First-principles data

CoMg2MnN2Ni4 (space group I4/mmm, no. 139) was studied in r2SCAN meta-GGA (remark: not the ground state), where its atomic volume equals 11.2 A^3/atom. Within WC, AlSr (space group C2/m, no. 12) is found to have an atomic volume of 34.9 A^3/atom. MoTaW2 (space group Fm-3m, no. 225) was studied in DFT (PBEsol), where its atomic volume equals 16.0 A^3/atom. Within SevenNet-l3i5+D3(BJ) (machine-learned potential), Lu2O7Zr2 (space group C2/m, no. 12) is found to have an atomic volume of 15.7 A^3/atom. BaGa2IrPt (space group P4/nmm, no. 129) was studied in r2SCAN meta-GGA, where its atomic volume equals 20.5 A^3/atom. Within PET-OMAD-S+D3(BJ) (machine-learned potential), Bi2S3Se (space group Cm, no. 8) is found to have an atomic volume of 22.5 A^3/atom. Within HSE06 hybrid DFT, niobium disulfide (space group P4_2/mnm, no. 136) is found to have an atomic volume of 20.1 A^3/atom. Within DFT (PBEsol), CdTe (space group Pmmn) is found to have an atomic volume of 37.4 A^3/atom. In experiments on CdTe (F-43m), the volume is 34.01 Å³/atom (diffraction). GeHgMgP4Pb (space group I-4, no. 82) was studied in r2SCAN meta-GGA, where its atomic volume equals 24.4 A^3/atom. Within PET-OMat-S (machine-learned potential), PbTe2 (space group Pnnm, no. 58) is found to have an atomic volume of 40.1 A^3/atom. Within r2SCAN meta-GGA, Al2As3B4PSb2 (space group Cm, no. 8) is found to have an atomic volume of 17.9 A^3/atom. FeCoPtNi (space group R3m) was studied in DFT (PBEsol), where its atomic volume equals 12.1 A^3/atom.